Simulation summary

According to HSE06, CsTiSe₂ (cesium titanium selenide) in C2/c has an average volume per atom of 36.5 Å^3/atom.
At the r2SCAN level, Tl2MnSiTe4 in I-42m shows an average volume per atom of 32.0 Å^3/atom.
At the MACE-MPA-0 (machine-learned potential) level, Hf₃InO (hafnium indium oxide) in Cmcm (+3% biaxial strain in the (001) plane) shows an average volume per atom of 18.2 Å^3/atom.
According to TPSS, B₄NP₂As in P3m1 (at 5 GPa) has an average volume per atom of 10.6 Å^3/atom.
At the r2SCAN level, PbCu3S2Se2 in Fmm2 shows an average volume per atom of 21.4 Å^3/atom.
When unstrained K2MoOCl5 (Pnma) is measured, the volume is 25.21 Å³/atom (diffraction). At the SevenNet-l3i5+D3(BJ) (machine-learned potential) level, K₂MoOCl₅ in I4mm (-3% uniaxial strain along [100]) shows an average volume per atom of 25.5 Å^3/atom.
According to r2SCAN+rVV10, intermetallic Hf₇Co₆ in R-3m has an average volume per atom of 15.5 Å^3/atom.
At the LDA level, β-InSe (at 1 GPa) shows an average volume per atom of 27.9 Å^3/atom.
At the HISS level, intermetallic CoPd₃Ni₄ in I4/mmm shows an average volume per atom of 13.5 Å^3/atom.
In the lab, unstrained C8H10N14O4 (P-1) shows a volume of 9.96 Å³/atom (150 K, diffraction). According to rVV10, C₈H₁₀N₁₄O₄ in P-1 (+1% biaxial strain in the (001) plane) has an average volume per atom of 9.8 Å^3/atom.
According to r2SCAN, Rb₂NbBr₂I₄ in C2/m (+0.5% uniaxial strain along [100]) has an average volume per atom of 39.4 Å^3/atom.
According to HSE06+D3(BJ), NSe₂ in Im-3 has an average volume per atom of 21.9 Å^3/atom.
According to MACE-MPA-0 (machine-learned potential), BaNiCu2 in R3m (+2% biaxial strain in the (0001) plane) has an average volume per atom of 22.4 Å^3/atom.
According to vdW-DF3-opt1, Al₂B₂NAs₃ in Amm2 has an average volume per atom of 15.3 Å^3/atom.
In the lab, SiC (R3m) shows a volume of 10.33 Å³/atom (diffraction). At the LDA level, SiC in P3m1 shows an average volume per atom of 10.4 Å^3/atom.
At the PBEsol level, Zr₆N (zirconium nitride) in P-31m (+1% uniaxial strain along [11-20]) shows an average volume per atom of 20.0 Å^3/atom.
At the PBEsol level, intermetallic U₂Rh₂Sn in P4/mbm (+3% biaxial strain in the (001) plane) shows an average volume per atom of 20.1 Å^3/atom.
When unstrained Hf3N4 (I-43d) is measured, the volume is 10.75 Å³/atom (diffraction). According to rMS-RPBEl, cubic Hf₃N₄ (-1.5% biaxial strain in the (110) plane) has an average volume per atom of 10.5 Å^3/atom.
According to LDA, Zr3P4 in I-43d has an average volume per atom of 16.7 Å^3/atom.
At the r2SCAN+D3(BJ) level, TiMo₃Se₅Te₃ in Cm (+2.25% biaxial strain in the (100) plane) shows an average volume per atom of 23.3 Å^3/atom.
In the lab, NbAs2 (C2/m) shows a volume of 18.01 Å³/atom (295 K, diffraction). According to PBEsol, NbAs₂ (niobium arsenide) in C2/m (started as C2/m) has an average volume per atom of 17.7 Å^3/atom.
According to PBEsol, Pb₂Mg₃S₄Se in R3m has an average volume per atom of 27.2 Å^3/atom.
At the PET-OMAD-S+D3(BJ) (machine-learned potential) level, N₂O in Pnma (at 6 GPa) shows an average volume per atom of 10.8 Å^3/atom.
According to r2SCAN, RuAsSe in P21 (+2% biaxial strain in the (001) plane) has an average volume per atom of 18.3 Å^3/atom.
Experimentally, GeBr4 (P21/c) at ambient pressure has a volume of 34.68 Å³/atom (93 K, diffraction). According to rVV10, GeBr₄ in I-42m (at 6 GPa) has an average volume per atom of 25.9 Å^3/atom.
At the r2SCAN level, CuAgAl₂Te₄ (copper silver aluminum telluride) in P1 (+2% biaxial strain in the (001) plane) shows an average volume per atom of 29.9 Å^3/atom.
According to HSE06+D3, C4H6N2S2Ge in Pmmn has an average volume per atom of 14.0 Å^3/atom.
At the r2SCAN+D3(BJ)-ATM level, intermetallic Ti₅Ir in P4/mmm shows an average volume per atom of 16.2 Å^3/atom.
According to r2SCAN, Sr₅LaN₄ (strontium lanthanum nitride) in C2/m (+0.5% biaxial strain in the (100) plane) has an average volume per atom of 24.3 Å^3/atom.
According to r2SCAN, NiAgPd2In2 in P3m1 (+1% biaxial strain in the (11-20) plane) has an average volume per atom of 16.4 Å^3/atom.
In experiments on unstrained Li3PO4 (Pmn21), the volume is 9.72 Å³/atom (diffraction). At the mBEEF level, β-Li3PO4 in Pmn21 (-3% uniaxial strain along [100]) (remark: doubtful: the cell isn't fully relaxed) shows an average volume per atom of 9.3 Å^3/atom.
According to PET-MAD-S 1.6 (machine-learned potential), Nb₄GaC₂ (niobium gallium carbide) in R-3m has an average volume per atom of 14.4 Å^3/atom.